## Mo4TaTi (P2/m), +0.75% equibiaxial strain in (001)
GGA-PBE results
volume: 16.3 Å³/atom

## HgP2Ru (R3m), external pressure of 6 GPa
r2SCAN meta-GGA results
change in volume: -5.247 %

## indium disilicate (In2Si2O7) (Fd-3m), fixed In2Ge2O7 cell
GGA-PBE results
remark: doubtful
hole mass (harmonic mean over directions): 1.838 m_e

## FeAl2 (Pmmm)
GGA-PBE results
density: 3.956 g/cm³
mean distance to the nearest neighbour: 2.472 Å
lattice constant a: 2.624 Å
lattice constant b: 4.186 Å
lattice constant c: 4.197 Å
mean distance from the Al site to its 15 nearest neighbours: 3.119 Å

## As2Ga3P (Pmn2_1)
GFN1-xTB (tight binding) results
volume: 23.5 Å³/atom

## Mo2W (C2/m), +2% equibiaxial strain in (001)
GGA-PBEsol results
lattice constant a: 9.599 Å
lattice constant b: 4.529 Å
lattice constant c: 5.410 Å
density: 13.17 g/cm³
mean distance to the nearest neighbour: 2.702 Å
shortest distance from W to its first shell of neighbours: 2.703 Å

## CrHfN3Ta (Imm2)
GGA-PBEsol results
volume: 10.2 Å³/atom

## KBi2 (Fd-3m)
r2SCAN meta-GGA results
volume: 36.2 Å³/atom

## GeSi6C7 (R3m)
AM05 results
mean electron effective mass: 0.41 m_e

## indium monoselenide (InSe) (F-43m)
RPBE+D3 results
volume: 35.7 Å³/atom

## scandium niobate (ScNbO4) (Cmmm)
HSEsol results
calculated band gap: 3.50 eV
measured: ScNbO4 (P2/c): optical gap = 4.8 eV (from a fit with excitons, not a Tauc plot, at room temperature, by diffuse reflectance, on a powder)

## AgPt7 (Fm-3m)
GFN1-xTB (tight binding) results
remark: without LO-TO splitting
highest zone-center phonon frequency: 181 cm-1

## ordered Ga0.5Al0.5N (P3m1), -0.8% equibiaxial strain in (0001)
GGA-PBE results
lattice constant a: 3.146 Å
lattice constant c: 5.162 Å
density: 4.680 g/cm³
mean distance to the nearest neighbour: 1.915 Å
shortest distance from Al to its first shell of neighbours: 1.905 Å
longest distance from Al to its first shell of neighbours: 1.909 Å

## Hf2WSiO8 (I-4m2)
PET-OMat-S (machine-learned potential) results
volume: 12.2 Å³/atom

## TiVP2 (Imm2)
r2SCAN meta-GGA results
density of states within about 0.2 eV of the Fermi level: 0.557 states/eV per atom
mean Fermi velocity: 2.119 10⁵ m/s
spin polarisation near the Fermi level: -40.35 %
largest spin moment on one atom: 0.601 μB

## Cu3NaO2 (R-3m)
GGA-PBE results
hole mass (harmonic mean over directions): 0.903 m_e

## ordered CoSi0.5Ge0.5 (P4/mmm), under uniaxial strain of +2% in the [110] direction, other dimensions fixed
GGA-PBEsol results
mean distance to the nearest neighbour: 2.465 Å
shortest distance from Co to its first shell of neighbours: 2.465 Å
longest distance from Co to its first shell of neighbours: 2.465 Å

## Ge11Sn (Cm)
GGA-PBE results
formation energy: 0.02 eV/atom

## CaCl2 (P42/mnm)
GGA-PBE results
remark: without LO-TO splitting
highest zone-center phonon frequency: 240 cm-1

## NbCoSi (P-62m)
GGA-PBEsol results
formation energy: -0.71 eV/atom

## zinc pyroarsenate (Zn2As2O7) (C2/m), +2% equibiaxial strain in (010)
GGA-PBEsol results
volume: 12.1 Å³/atom
measured: unstrained Zn2As2O7 (C2/c): volume = 12.13 Å³/atom (240 K, diffraction)

## ScAlN2 (P3m1), +1.2% uniaxial strain along [11-20]
HSE06 hybrid DFT results
calculated smallest direct gap: 4.501 eV

## scandium tantalate (ScTaO4) (Cmc2_1)
MACE-MPA-0+D3(BJ) (machine-learned potential) results
remark: without LO-TO splitting
highest zone-center phonon frequency: 966 cm-1

## Li2NbO6Ta (R3), external pressure of 12 GPa
GGA-PBE results
calculated band gap: 4.02 eV